Relaxed structures from a DFT study of Pd on Sb's site in Sb2Se3 (Pnma)

They can include metastable forms and reference structures, such as a clean host or a free molecule. Learned potentials proposed many of the starting structures, and made any amorphous part.

A periodic cell (PdSb23Se36, charge -1), relaxed in DD-RSH-CAM:
60
Lattice="0 0 -11.609 0 -11.9659 0 -12.0115 0 0" pbc="T T T"
Sb -4.325 -9.069 -11.515
Sb -4.319 -0.876 -11.489
Sb -4.293 -4.96 -11.053
Se -10.461 -8.98 -10.92
Se -10.519 -5.033 -10.922
Se -10.485 -1.093 -10.909
Se -6.729 -9.208 -10.466
Se -6.719 -0.734 -10.457
Se -6.669 -4.995 -10.052
Sb -11.614 -11.009 -9.605
Sb -11.686 -7.022 -9.593
Sb -11.711 -3.041 -9.59
Se -3.529 -10.95 -9.546
Se -3.54 -7.014 -9.417
Se -3.59 -2.92 -9.4
Se -9.486 -10.99 -8.003
Se -9.531 -7.008 -8.019
Se -9.551 -3.014 -8.024
Sb -5.535 -10.936 -7.823
Sb -5.601 -6.962 -7.824
Sb -5.651 -2.964 -7.775
Se -0.615 -4.996 -7.255
Se -0.631 -0.99 -7.256
Se -0.627 -8.989 -7.244
Se -4.441 -0.958 -6.451
Se -4.426 -8.955 -6.446
Se -4.587 -4.953 -6.416
Sb -10.256 -8.995 -6.223
Sb -10.257 -5.017 -6.216
Sb -10.261 -1.039 -6.23
Sb -1.715 -2.972 -5.356
Sb -1.713 -10.951 -5.333
Sb -1.721 -6.975 -5.349
Se -7.526 -10.984 -5.129
Se -7.603 -7.067 -5.094
Se -7.62 -2.91 -5.1
Se -11.364 -10.975 -4.275
Se -11.365 -6.976 -4.316
Se -11.359 -3.015 -4.323
Sb -6.575 -4.998 -3.767
Sb -6.416 -9.046 -3.678
Sb -6.432 -0.954 -3.684
Se -2.502 -4.975 -3.562
Se -2.435 -1.014 -3.551
Se -2.441 -8.943 -3.547
Se -8.655 -4.959 -2.196
Se -8.465 -9.227 -2.011
Sb -0.292 -8.923 -1.984
Sb -0.379 -4.959 -1.966
Sb -0.292 -0.991 -1.981
Se -8.472 -0.75 -1.991
Se -4.817 -10.949 -1.839
Se -5.463 -6.948 -1.531
Se -5.452 -3.008 -1.507
Se -1.372 -10.939 -0.6
Se -1.529 -6.952 -0.628
Se -1.537 -2.952 -0.627
Pd -7.586 -10.965 -0.434
Sb -7.796 -7.081 -0.407
Sb -7.789 -2.887 -0.396

A periodic cell (PdSb23Se36, charge -2, net moment 1 μB), relaxed in DD-RSH-CAM with forces of up to 0.14 eV/Å left:
60
Lattice="0 0 -11.609 0 -11.9659 0 -12.0115 0 0" pbc="T T T"
Sb -4.291 -0.843 -11.381
Sb -4.267 -8.972 -11.341
Sb -4.197 -4.885 -10.973
Se -10.44 -9.03 -10.936
Se -10.484 -5.052 -10.92
Se -10.494 -1.109 -10.888
Se -6.697 -0.809 -10.453
Se -6.497 -8.904 -10.029
Se -6.587 -4.943 -10.027
Sb -11.642 -11.036 -9.609
Sb -11.644 -7.066 -9.615
Sb -11.705 -3.07 -9.586
Se -3.441 -11.029 -9.466
Se -3.334 -6.808 -9.294
Se -3.469 -2.875 -9.331
Se -9.526 -11.011 -8.002
Se -9.53 -7.023 -8
Sb -5.569 -6.994 -7.976
Se -9.561 -3.051 -8.004
Sb -5.532 -10.965 -7.858
Sb -5.568 -2.938 -7.736
Se -0.652 -1.017 -7.268
Se -0.649 -9.011 -7.248
Se -0.643 -5.035 -7.231
Se -4.452 -8.99 -6.495
Se -4.533 -4.877 -6.347
Se -4.475 -0.925 -6.343
Sb -10.271 -9.04 -6.219
Sb -10.284 -5.035 -6.188
Sb -10.3 -1.06 -6.212
Sb -1.748 -7.023 -5.376
Sb -1.781 -3.047 -5.374
Sb -1.764 -11.006 -5.35
Se -7.655 -10.97 -5.177
Se -7.578 -7.038 -5.195
Se -7.589 -3.01 -5.157
Se -11.392 -11.016 -4.301
Se -11.398 -7.014 -4.313
Se -11.405 -3.02 -4.323
Sb -6.504 -9.002 -3.804
Sb -6.462 -5.02 -3.797
Se -2.469 -8.993 -3.552
Se -2.485 -5.008 -3.56
Sb -6.711 -1 -3.629
Se -2.488 -1.031 -3.55
Se -8.569 -5.085 -2.193
Se -8.857 -1.114 -2.152
Se -8.488 -9.149 -2.104
Sb -0.304 -8.959 -2.01
Sb -0.341 -4.983 -1.982
Sb -0.331 -1.017 -2.012
Se -5.477 -2.984 -1.577
Se -5.016 -10.8 -1.505
Se -5.364 -6.992 -1.501
Pd -7.46 -11.245 -0.983
Se -1.41 -10.961 -0.621
Se -1.497 -6.977 -0.648
Se -1.516 -2.999 -0.634
Sb -7.726 -7.119 -0.464
Sb -7.773 -2.948 -0.409

A periodic cell (PdSb23Se36, charge -3), relaxed in DD-RSH-CAM:
60
Lattice="0 0 -11.609 0 -11.9659 0 -12.0115 0 0" pbc="T T T"
Sb -4.3 -8.968 -11.251
Sb -4.286 -0.895 -11.283
Sb -4.214 -4.915 -10.954
Se -10.495 -9.002 -10.905
Se -10.523 -5.043 -10.916
Se -10.517 -1.093 -10.896
Se -6.578 -0.896 -10.143
Se -6.546 -8.941 -10.014
Se -6.594 -4.938 -9.992
Sb -11.679 -11.022 -9.615
Sb -11.708 -7.036 -9.591
Sb -11.731 -3.055 -9.579
Se -3.4 -10.957 -9.4
Se -3.357 -6.852 -9.274
Se -3.399 -2.976 -9.268
Se -9.541 -11 -8.014
Se -9.55 -7.008 -8.022
Se -9.566 -3.029 -8.026
Sb -5.514 -10.918 -7.842
Sb -5.562 -6.977 -7.846
Sb -5.575 -2.925 -7.759
Se -0.646 -1.006 -7.26
Se -0.643 -8.994 -7.25
Se -0.617 -5.003 -7.237
Se -4.44 -8.95 -6.408
Se -4.451 -0.932 -6.37
Se -4.515 -4.915 -6.324
Sb -10.266 -9.017 -6.224
Sb -10.218 -5.029 -6.194
Sb -10.28 -1.049 -6.223
Sb -1.739 -6.97 -5.378
Sb -1.754 -3.019 -5.384
Sb -1.763 -10.965 -5.336
Se -7.601 -6.957 -5.258
Se -7.632 -10.964 -5.201
Se -7.62 -3.038 -5.236
Se -11.386 -10.986 -4.298
Se -11.38 -7.003 -4.314
Se -11.389 -3.005 -4.316
Sb -6.514 -4.995 -3.915
Sb -6.642 -9.066 -3.61
Se -2.463 -8.956 -3.557
Se -2.473 -4.989 -3.558
Se -2.467 -1.014 -3.56
Sb -6.633 -0.902 -3.587
Se -8.765 -8.859 -2.126
Se -8.544 -4.961 -2.129
Se -8.79 -1.07 -2.14
Sb -0.303 -8.934 -1.996
Sb -0.329 -4.964 -1.981
Sb -0.309 -1.004 -2.013
Pd -7.247 -10.993 -1.734
Se -4.839 -10.886 -1.52
Se -5.408 -7.004 -1.461
Se -5.424 -2.897 -1.47
Se -1.522 -2.979 -0.652
Se -1.404 -10.95 -0.619
Se -1.512 -6.947 -0.649
Sb -7.767 -6.995 -0.43
Sb -7.738 -2.836 -0.346

A periodic cell (PdSb23Se36, charge -2, net moment 1 μB), relaxed in DD-RSH-CAM with forces of up to 0.10 eV/Å left:
60
Lattice="0 0 -11.609 0 -11.9659 0 -12.0115 0 0" pbc="T T T"
Sb -4.315 -0.839 -11.407
Sb -4.269 -8.993 -11.342
Sb -4.197 -4.883 -10.959
Se -10.441 -9.004 -10.921
Se -10.489 -5.026 -10.918
Se -10.488 -1.085 -10.891
Se -6.684 -0.794 -10.405
Se -6.527 -8.923 -10.072
Se -6.587 -4.935 -10.012
Sb -11.639 -11.014 -9.611
Sb -11.656 -7.035 -9.611
Sb -11.71 -3.043 -9.591
Se -3.461 -10.98 -9.473
Se -3.356 -6.84 -9.294
Se -3.47 -2.871 -9.329
Se -9.52 -10.99 -8.002
Se -9.535 -7.001 -7.998
Se -9.566 -3.019 -8.002
Sb -5.561 -6.954 -7.917
Sb -5.54 -10.933 -7.846
Sb -5.58 -2.92 -7.751
Se -0.648 -0.994 -7.257
Se -0.646 -8.985 -7.246
Se -0.638 -5.002 -7.232
Se -4.45 -8.964 -6.461
Se -4.469 -0.907 -6.363
Se -4.548 -4.874 -6.348
Sb -10.272 -9.021 -6.216
Sb -10.28 -5.016 -6.195
Sb -10.288 -1.032 -6.213
Sb -1.746 -6.98 -5.364
Sb -1.763 -3.001 -5.362
Sb -1.76 -10.964 -5.342
Se -7.591 -7.025 -5.158
Se -7.58 -2.969 -5.153
Se -7.642 -10.95 -5.137
Se -11.39 -10.981 -4.295
Se -11.391 -6.99 -4.309
Se -11.396 -2.992 -4.31
Sb -6.487 -4.997 -3.769
Sb -6.492 -8.979 -3.746
Se -2.482 -4.98 -3.55
Sb -6.652 -0.984 -3.649
Se -2.46 -8.955 -3.547
Se -2.473 -1.002 -3.542
Se -8.576 -5.028 -2.175
Se -8.498 -9.122 -2.061
Se -8.77 -1.038 -2.127
Sb -0.298 -8.934 -2
Sb -0.338 -4.959 -1.975
Sb -0.312 -0.989 -2.006
Se -5.006 -10.818 -1.539
Se -5.382 -6.954 -1.501
Se -5.457 -2.971 -1.547
Pd -7.517 -11.139 -0.752
Se -1.394 -10.936 -0.606
Se -1.494 -6.951 -0.637
Se -1.511 -2.967 -0.633
Sb -7.712 -7.123 -0.406
Sb -7.781 -2.923 -0.42

A periodic cell (PdSb23Se36, charge -1, net moment 2 μB), relaxed in DD-RSH-CAM:
60
Lattice="0 0 -11.609 0 -11.9659 0 -12.0115 0 0" pbc="T T T"
Sb -4.277 -9.001 -11.353
Sb -4.274 -0.923 -11.343
Sb -4.275 -4.956 -11.1
Se -10.459 -9.012 -10.939
Se -10.501 -5.038 -10.941
Se -10.483 -1.076 -10.932
Se -6.655 -9.085 -10.302
Se -6.653 -0.848 -10.304
Se -6.62 -4.976 -10.046
Sb -11.635 -11.016 -9.608
Sb -11.673 -7.033 -9.62
Sb -11.691 -3.044 -9.611
Se -3.481 -10.949 -9.479
Se -3.486 -6.995 -9.403
Se -3.507 -2.94 -9.39
Se -9.516 -10.995 -8.007
Se -9.538 -7.004 -8.025
Se -9.548 -3.026 -8.025
Sb -5.604 -6.956 -7.852
Sb -5.555 -10.931 -7.827
Sb -5.628 -2.949 -7.83
Se -0.64 -8.991 -7.26
Se -0.647 -4.999 -7.263
Se -0.641 -0.998 -7.265
Se -4.457 -0.949 -6.451
Se -4.447 -8.947 -6.449
Se -4.552 -4.944 -6.448
Sb -10.276 -9.002 -6.227
Sb -10.285 -5.024 -6.231
Sb -10.279 -1.047 -6.228
Sb -1.737 -10.957 -5.353
Sb -1.746 -6.978 -5.362
Sb -1.746 -2.976 -5.36
Se -7.585 -7.034 -5.155
Se -7.555 -10.981 -5.15
Se -7.598 -2.953 -5.149
Se -11.379 -10.981 -4.302
Se -11.39 -6.989 -4.318
Se -11.386 -3.009 -4.325
Sb -6.518 -4.999 -3.782
Sb -6.443 -8.998 -3.749
Sb -6.454 -0.997 -3.745
Se -2.472 -8.966 -3.551
Se -2.5 -4.98 -3.567
Se -2.47 -0.996 -3.552
Se -8.601 -4.973 -2.205
Se -8.479 -9.106 -2.075
Se -8.482 -0.85 -2.058
Sb -0.313 -8.941 -2.01
Sb -0.361 -4.963 -1.985
Sb -0.315 -0.982 -1.998
Se -5.198 -10.951 -1.566
Se -5.413 -6.944 -1.512
Se -5.412 -3 -1.503
Se -1.443 -10.939 -0.637
Se -1.512 -6.957 -0.644
Se -1.52 -2.96 -0.641
Pd -7.494 -10.952 -0.444
Sb -7.764 -7.067 -0.429
Sb -7.759 -2.886 -0.416

A periodic cell (PdSb23Se36, charge -2, net moment 1 μB), relaxed in HSE06:
60
Lattice="0 0 -11.609 0 -11.9659 0 -12.0115 0 0" pbc="T T T"
Sb -4.311 -0.839 -11.406
Sb -4.274 -8.995 -11.348
Sb -4.205 -4.888 -10.961
Se -10.439 -9.002 -10.912
Se -10.491 -5.025 -10.908
Se -10.483 -1.08 -10.882
Se -6.697 -0.765 -10.439
Se -6.524 -8.925 -10.089
Se -6.581 -4.936 -10.016
Sb -11.627 -11.011 -9.606
Sb -11.646 -7.034 -9.606
Sb -11.697 -3.04 -9.586
Se -3.461 -10.984 -9.478
Se -3.357 -6.829 -9.298
Se -3.478 -2.878 -9.334
Se -9.524 -10.988 -7.992
Se -9.54 -6.998 -7.99
Se -9.569 -3.021 -7.994
Sb -5.527 -10.934 -7.852
Sb -5.557 -6.958 -7.931
Sb -5.572 -2.924 -7.752
Se -0.643 -0.994 -7.252
Se -0.642 -8.988 -7.239
Se -0.634 -5.002 -7.223
Se -4.452 -8.965 -6.472
Se -4.552 -4.877 -6.36
Se -4.466 -0.909 -6.375
Sb -10.278 -9.018 -6.213
Sb -10.282 -5.017 -6.191
Sb -10.293 -1.036 -6.211
Sb -1.742 -6.981 -5.366
Sb -1.759 -3.002 -5.361
Sb -1.75 -10.965 -5.341
Se -7.642 -10.953 -5.133
Se -7.588 -7.03 -5.138
Se -7.585 -2.968 -5.14
Se -11.391 -10.981 -4.299
Se -11.398 -6.988 -4.315
Se -11.4 -2.993 -4.316
Sb -6.5 -4.999 -3.764
Sb -6.501 -8.99 -3.743
Se -2.48 -4.981 -3.557
Sb -6.659 -0.982 -3.649
Se -2.456 -8.96 -3.55
Se -2.468 -1.002 -3.546
Se -8.576 -5.026 -2.169
Se -8.755 -1.018 -2.112
Se -8.482 -9.137 -2.045
Sb -0.31 -8.936 -2.001
Sb -0.35 -4.961 -1.979
Sb -0.32 -0.992 -2.007
Se -5.017 -10.823 -1.522
Se -5.387 -6.966 -1.495
Se -5.461 -2.968 -1.539
Pd -7.514 -11.124 -0.763
Se -1.396 -10.94 -0.616
Se -1.495 -6.953 -0.646
Se -1.509 -2.969 -0.641
Sb -7.71 -7.115 -0.409
Sb -7.778 -2.914 -0.424

A periodic cell (PdSb23Se36, charge -2, net moment 1 μB), relaxed in DD-RSH-CAM:
60
Lattice="0 0 -11.609 0 -11.9659 0 -12.0115 0 0" pbc="T T T"
Sb -4.309 -0.838 -11.415
Sb -4.271 -9.012 -11.337
Sb -4.191 -4.905 -10.977
Se -10.439 -9.036 -10.936
Se -10.485 -5.061 -10.931
Se -10.484 -1.11 -10.906
Se -6.702 -0.796 -10.422
Se -6.502 -8.91 -10.024
Se -6.576 -4.949 -10.028
Sb -11.643 -11.042 -9.623
Sb -11.653 -7.066 -9.629
Sb -11.701 -3.072 -9.6
Se -3.452 -11.02 -9.476
Se -3.34 -6.839 -9.298
Se -3.457 -2.891 -9.344
Se -9.532 -11.016 -8.008
Se -9.54 -7.027 -8.004
Sb -5.571 -7.004 -7.972
Se -9.565 -3.054 -8.012
Sb -5.543 -10.956 -7.858
Sb -5.551 -2.956 -7.752
Se -0.649 -9.017 -7.257
Se -0.648 -1.024 -7.276
Se -0.647 -5.033 -7.238
Se -4.457 -8.993 -6.483
Se -4.464 -0.929 -6.366
Se -4.529 -4.881 -6.339
Sb -10.276 -9.048 -6.223
Sb -10.288 -5.046 -6.2
Sb -10.297 -1.066 -6.22
Sb -1.763 -11.01 -5.356
Sb -1.753 -7.027 -5.385
Sb -1.784 -3.048 -5.368
Se -7.651 -10.992 -5.17
Se -7.576 -7.059 -5.177
Se -7.604 -3.02 -5.158
Se -11.392 -11.017 -4.31
Se -11.404 -7.019 -4.321
Se -11.407 -3.02 -4.319
Sb -6.508 -9.024 -3.781
Sb -6.46 -5.044 -3.792
Sb -6.642 -1.039 -3.697
Se -2.469 -8.994 -3.557
Se -2.48 -5.014 -3.559
Se -2.472 -1.029 -3.547
Se -8.571 -5.065 -2.202
Se -8.514 -9.123 -2.092
Se -8.744 -1.044 -2.146
Sb -0.311 -8.965 -2.011
Sb -0.336 -4.984 -1.985
Sb -0.304 -1.019 -2.024
Se -5.458 -2.984 -1.566
Se -5.06 -10.824 -1.508
Se -5.381 -6.993 -1.523
Pd -7.573 -11.076 -0.705
Se -1.496 -6.978 -0.652
Se -1.406 -10.969 -0.621
Se -1.501 -2.992 -0.644
Sb -7.745 -7.075 -0.489
Sb -7.762 -2.889 -0.41
